TiPtSi2 [Pmmm]
functional: GGA-PBEsol
electronic DOS in a window of about ±0.2 eV centered on the Fermi energy: 0.544 states/eV per atom
average Fermi velocity: 4.599 10⁵ m/s
Hill shear modulus: 43.26 GPa
Young's modulus (Voigt–Reuss–Hill average): 120.0 GPa
ν_H: 0.387
isotropic aggregate V_P: 5.134 km/s

Ag3Al [No. 225]
functional: GGA-PBEsol
density ρ: 8.934 g/cc
average distance from each atom to its closest neighbor: 2.766 Å
cell parameter a: 6.388 Å
⟨d_NN⟩ (Ag site, 8-fold coordination): 2.766 Å
lab value: Ag3Al (Mn type (cP20), P4332): density 8.7 g/cm³

NaBrF [No. 139]
functional: GGA-PBEsol
remark: doubtful
one-third of the trace of the high-frequency dielectric tensor: 2.983
polarization-averaged long-wavelength refractive index: 1.727

ordered In0.75Ga0.25P [No. 215]
functional: GGA-PBEsol
average volume per atom: 24.0 Å³/atom

CoNiGeSi [Pmc21]
functional: r²SCAN
electronic DOS in a window of about ±0.2 eV centered on the Fermi energy: 0.325 states/eV per atom

ordered InP0.5Sb0.5 [No. 160], (0001) biaxial strain, ε = +2%
functional: GGA-PBE
remark: doubtful
electronic DOS in a window of about ±0.2 eV centered on the Fermi energy: 0.063 states/eV per atom

TiPb2S4Se2 [No. 164]
functional: optB88-vdW
remark: doubtful: it includes the strain energy of another functional's geometry
heat of formation: -0.49 eV/atom

CaSn2CdO4 [No. 6]
functional: DFT-LDA
remark: doubtful
average electron effective mass: 0.52 mₑ

ordered KCl0.5Br0.5 [No. 166], (0001) biaxial strain, ε = -0.5%
functional: r²SCAN
average electron effective mass: 0.42 mₑ

SnHg2SeTe2 [No. 156]
functional: DFT-LDA
electronic DOS in a window of about ±0.2 eV centered on the Fermi energy: 0.275 states/eV per atom

cubic SrTiO3 [No. 221]
functional: PBEsol+U
Hill shear modulus: 117.7 GPa
Young's modulus (Voigt–Reuss–Hill average): 290.7 GPa
single-crystal elastic constant C11: 347.2 GPa
single-crystal elastic constant C12: 100.9 GPa
single-crystal elastic constant C44: 114.2 GPa
lab value: shear modulus 117 GPa (cubic perovskite), Young's modulus 285 GPa, C11 318.1 GPa (cubic, single crystal), C12 102 GPa (single crystal), C44 123.6 GPa (single crystal, 293 K, ultrasonic)

InGa2P3 [No. 44]
functional: GGA-PBE
cell parameter a: 3.991 Å
lattice constant b: 11.99 Å
cell length c: 5.666 Å
density ρ: 4.254 g/cc
average distance from each atom to its closest neighbor: 2.412 Å

Mg3Sn2O5 [No. 139], in the unit cell of Mg3Zn2O5
functional: GGA-PBEsol
calculated E_gap: 0.00 eV

ScInN2 [P-3m1], +2.4% uniaxial strain along [0001], other dimensions held
functional: GGA-PBE
remark: doubtful
one-third of the trace of the high-frequency dielectric tensor: 10.63
polarization-averaged long-wavelength refractive index: 3.260

Fe7Co [No. 10]
functional: MEAM (force field)
bulk modulus: 183 GPa

NbWS4, 2D slab, under an in-plane biaxial strain of +1.5%
functional: GGA-PBE
calculated E_gap: 0.00 eV

ordered SrHf0.5Ti0.5O3 [No. 87], (001) biaxial strain, ε = -0.5%
functional: vdW-DF2
average volume per atom: 13.5 Å³/atom

HfTaNiSi2 [No. 119]
functional: GGA-PBEsol
electronic DOS in a window of about ±0.2 eV centered on the Fermi energy: 0.864 states/eV per atom

ZnAl6SnN8 [No. 6]
functional: GGA-PBE
remark: without LO-TO splitting
highest Γ-point phonon frequency: 740 cm^-1

wurtzite AlAs
functional: PBE+D3(BJ)
bulk modulus: 72 GPa
lab value: AlAs (zincblende, F-43m): bulk modulus 77 GPa

CrSbCl [No. 156]
functional: DFT-LDA
remark: not the ground state
net magnetic moment μ: 1.18 μB per atom

FeNbO4 [No. 65], antiferromagnetic order between adjacent (010) planes
functional: GGA-PBEsol
density ρ: 5.365 g/cc
average distance from each atom to its closest neighbor: 1.979 Å

Mn2Ni4CdGa [No. 166]
functional: MACE-MPA-0 (machine-learned potential)
remark: without LO-TO splitting
highest Γ-point phonon frequency: 226 cm^-1

Cs2SrV4O12 [No. 123], under 6 GPa
functional: GGA-PBEsol
total (electronic + ionic) dielectric constant: 8.6

Li4YTaO6 [No. 5], +0.8% axial strain in the [100] direction
functional: GGA-PBE
harmonic mean of the directional hole effective masses: 1.740 mₑ

Ti7Nb2 [No. 187]
functional: GGA-PBE
average volume per atom: 17.4 Å³/atom

MgNb3 [No. 223]
functional: GGA-PBEsol
electronic DOS in a window of about ±0.2 eV centered on the Fermi energy: 1.511 states/eV per atom

ordered Mg0.5Cd0.5In2O4 [No. 216]
functional: SevenNet-l3i5 (machine-learned potential)
Hill shear modulus: 49.34 GPa
Young's modulus (Voigt–Reuss–Hill average): 131.9 GPa
single-crystal elastic constant C11: 181.7 GPa
single-crystal elastic constant C12: 110.8 GPa
single-crystal elastic constant C44: 61.53 GPa
ν_H: 0.337

Sb2SeTe2 [No. 12]
functional: DFT-LDA
average volume per atom: 28.9 Å³/atom
lab value: Sb2SeTe2 (R-3m): volume 30.32 Å³/atom (302 K, diffraction)

ordered GaP0.25As0.5Sb0.25 [No. 121]
functional: GFN1-xTB (tight binding)
lowest zone-centre optic mode frequency (negative when imaginary): 54.15 cm^-1

ordered GaSe0.5S0.5 [No. 160]
functional: PET-OMat-S+D3(BJ) (machine-learned potential)
heat of formation: -0.63 eV/atom

SnGeO4 [Pnc2]
functional: GGA-PBEsol
remark: without LO-TO splitting
highest Γ-point phonon frequency: 746 cm^-1